compound, symmetry, system, functional, remark, volume [Å³/atom], experimental value
ilmenite cadmium metastannate, R-3, uniaxial strain ∥ [11-20]: -1.5%, MACE-MPA-0 (machine-learned potential), -, 13.5, -
Au9InSb2, P-3m1, -, rVV10, -, 20.5, -
Pb3SeTe2, Immm, -, BEEF-vdW, -, 34.7, -
ordered BaSe0.75Te0.25, I4/mmm, uniaxial strain ∥ [110]: +1%, r2SCAN meta-GGA, -, 38.8, -
HfV2Rh9, P-3m1, -, SevenNet-0 (machine-learned potential), -, 14.4, -
Ga3AlN2P2, Cmm2, -, HSE06 hybrid DFT, -, 15.3, -
NaLaIn2Cl6, R3, -, HSE06 hybrid DFT, -, 32.9, -
Ca3NF3, Pm-3m, -, r2SCAN meta-GGA, -, 15.7, -
TiMoRuPt, Ama2, -, r2SCAN meta-GGA, -, 15.1, -
VZnBr4, C2/m, -, DFT-LDA, not the ground state, 23.7, -
cupric selenite (CuSeO3), P21/m, -, r2SCAN meta-GGA, doubtful, 11.5, CuSeO3 (P-1): volume = 13.20 Å³/atom (diffraction)
Ba10LaMg, I4/mmm, -, HSE06 hybrid DFT, doubtful: it relaxed to a cell whose proportions differ from the given one's by over 8%, 60.5, -
Sc2TiGa, P4/mmm, -, HSEsol, -, 19.2, -
Ba2BiSbO6, R-3, -, DFT (PBEsol), -, 15.6, volume = 15.66 Å³/atom (diffraction)
CdInAsS, R3m, +1.5% uniaxial strain along [0001], r2SCAN-L, -, 27.5, -
Ta2O5, Cmmm, -1% biaxial strain in the (001) plane, DFT-LDA, -, 13.2, unstrained Ta2O5 (Pmmm): volume = 12.73 Å³/atom (diffraction)